3C-germanium carbide by GW (G0W0 from PBE) → computed band gap 2.25 eV
Sn3TiS8 (space group R-3m), ε_[11-20] = +2%, uniaxial by LDA → computed band gap 0.31 eV
rutile titanium dioxide (space group P4_2/mnm) by HSE06 → computed band gap 3.32 eV [experiment: band gap 3.1 eV (rutile, bulk)]
B2NP (space group Amm2) by r2SCAN+D4 → computed band gap 1.15 eV
GaAl3O6 (space group R3), +1.6% biaxial strain in the (0001) plane by HSE06@PBE → computed band gap 5.89 eV [experiment: GaAl3O6 (alloy, R-3c): band gap 7.88 eV (film, XPS energy-loss onset)]
ordered Ta0.5Nb0.5W (space group P2/m) by GGA-PBEsol → computed band gap 0.00 eV
ferroelectric LiNbO3 (space group R3c) by HSE06@PBE → computed band gap 5.45 eV [experiment: band gap 4.09 eV (UV absorption edge)]
LiAg5F6 (space group P-3m1), lattice fixed to that of Na5LiF6 by GGA-PBE → computed band gap 0.00 eV
tantalum diselenide (space group Pa-3) by optB88-vdW → computed band gap 0.00 eV [experiment: TaSe2 (2H, P63/mmc): band gap 0 eV (a metal, no gap)]
VTaO5 (space group I4mm) by r²SCAN → computed band gap 0.40 eV
WMoIr2O8 (space group Pmmm) by TPSS → computed band gap 0.00 eV
AlRbSiO4 (space group P6_3) by mBJ → computed band gap 7.44 eV
strontium aluminum niobate (space group P4/mmm) by PBE0@PBE → computed band gap 3.17 eV
ReSeO6 (space group P6/mmm) by GGA-PBEsol → computed band gap 0.00 eV
TaBiPb2O6 (space group Fm-3m) by HSE06@PBE → computed band gap 1.26 eV
Hg4STe3 (space group Pmm2) by GGA-PBEsol → computed band gap 0.00 eV
ordered SrHf0.5Zr0.5O3 (space group P4/mbm) by HSE06@PBE → computed band gap 5.64 eV
Sc2SeTe2, sheet, +3% uniaxial strain in its plane, at right angles to a shortest lattice vector, other dimensions held by GGA-PBEsol → computed band gap 0.71 eV
vanadium(II) bromide (space group P-3m1) by GGA-PBEsol (remark: not the ground state) → computed band gap 0.90 eV
Ti2GaLiO6 (space group P4/mmm) by GGA-PBEsol → computed band gap 0.00 eV
ordered Ta0.5Nb0.5Sb (space group Imm2) by PBE0 → computed band gap 0.00 eV
cubic gallium phosphide by GGA-PBE → computed band gap 1.47 eV [experiment: band gap 2.26 eV (zinc blende, indirect)]
Ti3NbSi2Ge2 (space group Pmmm), ε_[001] = -1%, uniaxial by r²SCAN → computed band gap 0.00 eV
ordered Na0.5Li0.5BaAs (space group P-62m), (10-10)-plane biaxial strain: +3%, cell clamped out of plane by HSE06@PBE → computed band gap 1.37 eV
SnSSe, sheet by PBE0@PBE → computed band gap 1.47 eV
Cu2Mg Laves phase, 20 GPa by PW91 → computed band gap 0.00 eV [experiment: Cu2Mg (Fd-3m) at ambient pressure: band gap 0 eV (a metal, no gap)]
ScTlF4 (space group P4/mmm) by GW (G0W0 from LDA) → computed band gap 7.28 eV
ordered In0.25Ga0.75P0.5As0.5 (space group Pmm2), biaxial ε_∥ = -0.5%, (001) plane by GGA-PBEsol → computed band gap 0.59 eV
ScYN2 (space group C2/m) by GGA-PBEsol (remark: doubtful: the gap is so narrow that the bands may be crossed or inverted) → computed band gap 0.04 eV
As2P5Cl3 (space group Cm) by r2SCAN+rVV10 → computed band gap 0.00 eV
Sc3Y2BN6 (space group P3m1) by r²SCAN → computed band gap 0.30 eV
WMoTe4 (space group Cm), -1.6% uniaxial strain along [010] by GGA-PBE → computed band gap 0.84 eV